HSE06 predicts that Zn2HgCd3Te6 (Cm) (under biaxial strain of +3% in the (100) plane, other dimensions fixed) (remark: without LO-TO splitting) has a highest zone-center phonon frequency of 160 cm-1.
MACE-MPA-0 (machine-learned potential) gives Zn7Se6Te (R3m) a bulk modulus of 54 GPa.
Experiment gives unstrained HfO2 (P21/c) a volume of 11.53 Å³/atom (diffraction). r²SCAN predicts that monoclinic HfO2 (P21/c) (+1% axial strain in the [001] direction) has a volume of 11.4 Å³/atom.
r²SCAN gives CoCu3 (Pm-3m) a lattice constant a of 3.590 Å, a density of 8.954 g/cm³, a mean distance to the nearest neighbour of 2.539 Å and a mean distance from Cu to its 12 nearest neighbours of 2.539 Å.
PBEsol predicts that FeNaCs2Cl6 double perovskite has a net magnetic moment of 0.50 μB/atom.
rigid-ion Morse (force field) predicts that 3R-CuScO2 (under uniaxial strain of -3.6% in the [0001] direction, other dimensions fixed) has an energy relative to the unstrained cell of 29.71 meV/atom and a uniaxial stress, positive in tension of -21.85 GPa.
PET-MAD-S 1.6 (machine-learned potential) predicts that Ca8AgAu3 (P422) (remark: without LO-TO splitting) has a highest zone-center phonon frequency of 189 cm-1.
PET-OMAD-S (machine-learned potential) gives Sn4SrSe5 (Immm) a bulk modulus of 46 GPa.
RPA@r2SCAN predicts that SnTiLi4O6 (C2/m) (remark: doubtful: the cell and its end members may not have kept one structure) has an energy of mixing from Li2SnO3 and Li2TiO3 in the Cmmm structure of 25.00 meV/atom.
SevenNet-0 (machine-learned potential) predicts that Ti4CuGaC2 (P-6m2) has a volume of 13.4 Å³/atom.
PBEsol gives ordered AlP0.75As0.25 (R-3m) (remark: without LO-TO splitting) a highest zone-center phonon frequency of 358 cm-1.
r²SCAN predicts that ordered Cs0.5Rb0.5HCl2 (I422) has a density of 2.641 g/cm³, a mean distance to the nearest neighbour of 2.043 Å, a lattice constant a of 7.243 Å, a lattice constant c of 8.682 Å and a mean distance from the Cs site to its 8 nearest neighbours of 3.504 Å.
vdW-DF-cx gives CaN2Cl2 (C2/m) a bulk modulus of 10 GPa.
Experiment gives MoSrO4 (I41/a) a volume of 14.71 Å³/atom (diffraction). PET-OMAD-S (machine-learned potential) gives MoSrO4 (P21/m) a volume of 15.2 Å³/atom.
PET-OMAD-S (machine-learned potential) predicts that Al5GaSb6 (Pmm2) (remark: without LO-TO splitting) has a highest zone-center phonon frequency of 335 cm-1.
r²SCAN predicts that CdZr5 (Cmmm) (remark: doubtful: the average over energy may be far from the value at the Fermi level itself, and can even change the other way) has a density of states within about 0.2 eV of the Fermi level of 1.081 states/eV per atom.
r²SCAN predicts that ordered In0.25Ga0.75P0.5Sb0.5 (Amm2) has a density of 5.068 g/cm³, a mean distance to the nearest neighbour of 2.495 Å, a lattice constant a of 4.182 Å, a lattice constant b of 8.310 Å, a lattice constant c of 11.87 Å and a mean distance from the Sb site to its 4 nearest neighbours of 2.649 Å.
r²SCAN predicts that Y5SbBi4 (Immm) has a lowest optical phonon at the zone centre (negative if imaginary) of 45.13 cm⁻¹.
When MgSiO3 (enstatite, Pbca) is measured, the band gap is 8.8 eV (300 K, normal-incidence specular reflectance). r2SCAN+rVV10 predicts that bridgmanite (MgSiO3) (Pnma) has a theoretical band gap of 6.93 eV.
rVV10 gives CaO4 (P2/m) (remark: doubtful) a lattice constant c of 6.117 Å.
PBEsol predicts that ScNaTe2 (R-3m) has a volume of 28.1 Å³/atom.
HISS gives WCrSi2C4 (P3m1) a density of states within about 0.2 eV of the Fermi level of 0.160 states/eV per atom, a spin polarisation near the Fermi level of 63.25 % and a largest spin moment on one atom of 2.484 μB.
r²SCAN predicts that PdRh (R-3m) has a density of states within about 0.2 eV of the Fermi level of 1.639 states/eV per atom, a mean Fermi velocity of 3.860 10⁵ m/s, a Drude plasma energy (mean over directions) of 7.622 eV, a Drude plasma energy (in the basal plane) of 7.612 eV, a Drude plasma energy (along c) of 7.642 eV and a resistivity times mean free path, ρλ (mean over directions) of 4.236 10⁻¹⁶ Ω m².
In experiments on IrV (P4/mmm), the volume is 13.79 Å³/atom (diffraction). r²SCAN gives tetragonal IrV a volume of 13.6 Å³/atom.
r²SCAN predicts that La3AlO (Pm-3m) (+1.12% shear strain between [110] and [001]) has a phonon-limited resistivity at 300 K of 23.1 μΩ cm.
HSE06 gives elpasolite AlLiK2H6 a theoretical smallest direct gap of 4.041 eV.
r²SCAN predicts that RhCo4 (I4/m) ((001) in-plane biaxial strain of +2%) has a strain normal to the (001) plane of -2.709 %.
PBEsol predicts that Zn3PbSe2STe (Cm) has a volume of 25.1 Å³/atom.
PBEsol gives RuTi5 (Cmmm) (remark: without LO-TO splitting) a highest zone-center phonon frequency of 270 cm-1.
HSE06 predicts that HfAg2P2 (P-3m1) has a volume of 18.4 Å³/atom.
r²SCAN predicts that NbZr2C2 (C2/c) (at the lattice parameters of Ta2NbC2) has a phonon-limited resistivity at 300 K of 34.4 μΩ cm.
SCAN+rVV10 gives SnAl3Ru4 (Pmmm) a theoretical band gap of 0.00 eV.